Simulation summary

Within r2SCAN meta-GGA, intermetallic LiTaIr₂ (No. 225) (spin polarization neglected) is found to have a calculated E_g of 0.00 eV.

Within DD-RSH-CAM, the calcium magnesium phosphide CaMg₂P₂ (No. 164) is found to have a calculated E_g of 2.34 eV.

Within DD-r²SCANH, the vanadium oxide V₂O₅ (No. 12) is found to have a calculated E_g of 3.69 eV. Measurements on V2O5 (orthorhombic Pmmn) find an optical gap of 2.08 eV (powder, 300 K, UV-vis diffuse reflectance).

Li8PbO6 (R-3) was studied in HSE06 hybrid DFT, where its calculated E_g equals 4.09 eV.

Within HSE06 hybrid DFT, the silver beryllium tin telluride Ag₂BeSnTe₄ (No. 121) is found to have a calculated E_g of 0.28 eV.

Within r2SCAN meta-GGA, the indium gallium oxide In₂Ga₄O₉ (No. 165) is found to have a calculated E_g of 2.70 eV.

the silver zinc indium sulfide Ag₂ZnIn₂S₅ (No. 20) was studied in HSE06 hybrid DFT, where its calculated E_g equals 1.74 eV.

La₃B₂N₃ (No. 10) was studied in HSE06 hybrid DFT, where its calculated E_g equals 0.00 eV.

Hg2Mo2O7 (P-1) was studied in HSE06 hybrid DFT, where its calculated E_g equals 3.03 eV.

Within r²SCANh, CdGa4As4S (R3m) is found to have a calculated E_g of 1.38 eV.

the calcium tantalum oxide Ca₄Ta₂O₉ (No. 165) was studied in DD-r²SCANH with spin-orbit coupling, where its calculated E_g equals 7.55 eV.

the promethium sulfide Pm₂S₃ (No. 167) was studied in HSE06 hybrid DFT (remark: 4f levels left out), where its calculated E_g equals 3.35 eV.

α-BeSO₄ was studied in r²SCANh, where its calculated E_g equals 8.92 eV.

Within HSE06 hybrid DFT, the lithium lanthanum manganese oxide LiLa₃MnO₇ (No. 11) is found to have a calculated E_g of 4.33 eV.

Within HSE06 hybrid DFT, the neodymium lead oxide Nd₂PbO (No. 122) (remark: 4f levels left out) is found to have a calculated E_g of 0.10 eV.

the cesium copper zirconium selenide CsCuZrSe₃ (No. 63) was studied in an optimally tuned hybrid with spin-orbit coupling, where its calculated E_g equals 1.29 eV.

Within DD-r²SCANH with spin-orbit coupling, ordered SnTe₀.₂₅S₀.₇₅ (No. 2) is found to have a calculated E_g of 0.97 eV.

Within r²SCAN+rVV10, HoTe (Pm-3m) (remark: 4f levels left out) is found to have a calculated E_g of 0.00 eV.

ordered Ga₀.₅Al₀.₅As₀.₅P₀.₅ (No. 9) was studied in HSE06 hybrid DFT, where its calculated E_g equals 2.13 eV.

Within HSE06 hybrid DFT, the praseodymium gallium oxide PrGaO₃ (No. 62) (remark: 4f levels left out) is found to have a calculated E_g of 5.60 eV.

Within r²SCAN+rVV10, SbTeSe₄ (No. 10) is found to have a calculated E_g of 0.00 eV.

the praseodymium gallium selenide Pr₃GaSe₂ (No. 12) was studied in HSE06 hybrid DFT (remark: 4f levels left out), where its calculated E_g equals 0.00 eV.

Within HSE06 hybrid DFT, CuInGeSe₄ (No. 82) is found to have a calculated E_g of 1.74 eV. Experimentally, CuInGeSe4 (tetragonal) has a band gap of 1.26 eV.

Ti8Rh7Al15 (Imm2) was studied in r2SCAN meta-GGA, where its calculated E_g equals 0.00 eV.

Within r2SCAN meta-GGA, lacunar spinel AlV₄S₈ (No. 216) is found to have a calculated E_g of 0.00 eV.

Hf₄BN₃ (No. 12) was studied in r2SCAN meta-GGA, where its calculated E_g equals 0.00 eV.

Within DD-r²SCANH with spin-orbit coupling, the calcium lead selenide Ca₃PbSe₄ (No. 166) is found to have a calculated E_g of 2.51 eV.

beta-NaFeO2-type ZnGeN₂ was studied in HSE06 hybrid DFT, where its calculated E_g equals 3.27 eV. Measurements on it find a band gap of 3.4 eV (photoluminescence).

Within HSE06 hybrid DFT, the zinc phosphide ZnP₄ (No. 92) is found to have a calculated E_g of 1.50 eV.

Within HSE06 hybrid DFT, the zirconium molybdenum oxide ZrMo₂O₈ (No. 12) is found to have a calculated E_g of 4.27 eV.

Within HSE06 hybrid DFT, La3RhO6 (R-3) is found to have a calculated E_g of 3.46 eV.

the yttrium copper scandium telluride YCu₂ScTe₄ (No. 10) was studied in r2SCAN meta-GGA, where its calculated E_g equals 0.40 eV.